Crystal & Space group & System & measured & Functional & Remark & Top optical phonon [cm⁻¹] \\
\hline
Ti2RhPtGa2 & P-6m2, hexagonal & +1.6% biaxial strain in the (0001) plane & - & HSE06 & without LO-TO splitting & 309 \\
Zr2SiAsTe2 & P-4m2, tetragonal & +2.25% biaxial strain in the (001) plane, other dimensions held & - & r²SCAN+D3(BJ) & without LO-TO splitting & 339 \\
zircon-type lutetium(III) phosphate & - & -1.5% uniaxial strain along [001] & unstrained LuPO4 (I41/amd): highest zone-centre phonon = 1067 cm⁻¹ (295 K, micro-Raman) & GGA-PBEsol & without LO-TO splitting & 1055 \\
2H-SnS2 & P-3m1 & +0.8% biaxial strain in the (10-10) plane & unstrained SnS2 (P-3m1): highest zone-centre phonon = 339 cm⁻¹ (single crystal, room-temperature far-infrared reflectivity) & r²SCAN+D3(BJ) & without LO-TO splitting & 344 \\
BeCuGaS3 & Cm, monoclinic & on the lattice of BeCuGaSe3 & - & revPBE0+SOC & without LO-TO splitting & 484 \\
Ni2AuGa & P4/mmm & - & - & PET-OMat-S (machine-learned potential) & without LO-TO splitting & 229 \\
IrAl5 & Pmmm, orthorhombic & +1.6% biaxial strain in the (010) plane & - & GGA-PBEsol & without LO-TO splitting & 392 \\
Pd2AgZn & P4/mmm, tetragonal & - & - & GGA-PBEsol & without LO-TO splitting & 222 \\
Mg6TiO8 & Fm-3m & - & - & HSE06 & without LO-TO splitting & 685 \\
chalcopyrite zinc germanium diarsenide & - & +3.6% biaxial strain in the (001) plane & unstrained ZnGeAs2 (I-42d): highest zone-centre phonon = 276 cm⁻¹ (room-temperature micro-Raman) & GGA-PBEsol & without LO-TO splitting & 257 \\
HfZrSi & P4/nmm, tetragonal & on the lattice of HfTiSi & - & N12 & without LO-TO splitting & 412 \\
BaCF & C2/m, monoclinic & +1.2% biaxial strain in the (001) plane & - & r²SCAN & without LO-TO splitting & 1904 \\
Al5N2P3 & R3m, rhombohedral & -2.4% uniaxial strain along [11-20], other dimensions held & - & PET-OMAD-S (machine-learned potential) & without LO-TO splitting & 684 \\
M-type LuTaO4 & C2/c & -0.5% uniaxial strain along [001] & - & r²SCAN & without LO-TO splitting & 827 \\
ZrHfPt & P4/nmm, tetragonal & on the lattice of ZrTiPt & - & HSE06 & without LO-TO splitting & 267 \\
InGaAl4P2Bi4 & Cm, monoclinic & - & - & rev-vdW-DF2 & without LO-TO splitting & 408 \\
Sc4Au3Cd & R-3m, rhombohedral & at 3 GPa & - & GGA-PBEsol & without LO-TO splitting & 231 \\
La2RuSe & P4/mmm & - & - & MACE-MPA-0 (machine-learned potential) & without LO-TO splitting & 171 \\
Ga2AlB2P5 & R3m & - & - & PET-OMAD-S (machine-learned potential) & without LO-TO splitting & 739 \\
Ir2AuZn3 & P4/mmm, tetragonal & - & - & GGA-PBEsol & without LO-TO splitting & 228 \\
Rh4Ni & I4/m, tetragonal & at 2.5 GPa & - & MACE-MPA-0 (machine-learned potential) & without LO-TO splitting & 202 \\
TaCuSi2 & P4/nmm, tetragonal & on the lattice of HfCuSi2 & - & HSE06 & without LO-TO splitting & 340 \\
TaPtCuZn & F-43m, cubic & - & - & GGA-PBEsol & without LO-TO splitting & 175 \\
Cd3Zn4Se7 & R3m, rhombohedral & +2% biaxial strain in the (0001) plane & - & r²SCAN & without LO-TO splitting & 235 \\